{"formula": "LiAg₂TaSe₄", "sg": "I-4, tetragonal", "case": "-1.5% uniaxial strain along [100]", "xc": "SG4", "remark": "doubtful", "electron effective mass [m₀]": 0.77}
{"formula": "CrRu2ZnHg", "sg": "Pmmn", "xc": "DFT-PBEsol", "atomic volume [A^3/atom]": 14.6}
{"formula": "MnGeSb₂O₈", "sg": "Cmmm, orthorhombic", "xc": "DFT-PBEsol", "remark": "not the ground state", "bulk modulus B [GPa]": 189}
{"formula": "POF", "sg": "P21", "xc": "DFT (LDA)", "atomic volume [A^3/atom]": 14.3}
{"formula": "Zn₅Se₄Te", "sg": "I4/mmm, tetragonal", "xc": "DFT-r2SCAN", "mass density [g/cm³]": 6.451, "average nearest-neighbor distance [angstrom]": 2.608, "a-axis lattice constant [angstrom]": 3.819, "c [angstrom]": 27.19, "average distance from the Zn site to its 6 nearest neighbors [angstrom]": 2.707}
{"formula": "MgHfTiO₅", "sg": "Cmc2₁, orthorhombic", "case": "+2.4% biaxial strain in the (001) plane, other dimensions held", "xc": "GLLB-SC", "theoretical direct band gap [eV]": 5.335}
{"formula": "MnPt₆Zn", "sg": "P4/mmm, tetragonal", "xc": "rMGGAC", "density of electronic states g(E) within roughly 0.2 eV on either side of the Fermi level [states/eV per atom]": 0.715, "near-E_F spin polarization [%]": 7.86, "maximum atom-resolved spin moment [Bohr magnetons]": 4.085}
{"formula": "AuAg2Sb4", "sg": "C2/m", "xc": "PET-OMAD-S (machine-learned potential)", "formation energy [eV atom⁻¹]": 0.05}
{"formula": "BaCuZn2", "sg": "R-3m", "xc": "vdW-DF-C09", "formation energy [eV atom⁻¹]": -0.13}
{"formula": "Ba₅Sb₂OTe", "sg": "P4/mmm, tetragonal", "xc": "DFT-PBEsol", "Debye temperature from elastic constants [K]": 191.1}
{"formula": "Sn₅C₃Ge₂", "sg": "P3m1, trigonal", "case": "+3.38% shear strain between [1-100] and [11-20]", "xc": "DFT-PBEsol", "remark": "doubtful", "density of electronic states g(E) within roughly 0.2 eV on either side of the Fermi level [states/eV per atom]": 0.182, "strain-induced change in total energy [meV atom⁻¹]": 3.558}
{"formula": "CF₂OS", "sg": "P2₁/c, monoclinic", "xc": "HSE06+D3", "atomic volume [A^3/atom]": 16.4}
{"formula": "Cs₂BaZn₂S₄", "sg": "C2/m, monoclinic", "xc": "DFT-HSE06", "theoretical electronic band gap [eV]": 3.30}
{"formula": "RbNa₂Cu₃P₂", "sg": "R-3m, rhombohedral", "xc": "PET-OMAD-S (machine-learned potential)", "bulk modulus B [GPa]": 37}
{"formula": "UIr", "sg": "P2₁/c, monoclinic", "case": "+4.5% uniaxial strain along [010], other dimensions held", "xc": "DFT-HSE06", "density of electronic states g(E) within roughly 0.4 eV on either side of the Fermi level [states/eV per atom]": 0.584, "near-E_F spin polarization [%]": 19.39, "maximum atom-resolved spin moment [Bohr magnetons]": 1.893, "experiment": "unstrained UIr (P21/c): ordered moment = 0.6 μB (for U)"}
{"formula": "MoCo₅", "sg": "Cmmm, orthorhombic", "case": "on the lattice of FeCo5", "xc": "DFT-r2SCAN", "bulk modulus B [GPa]": 252}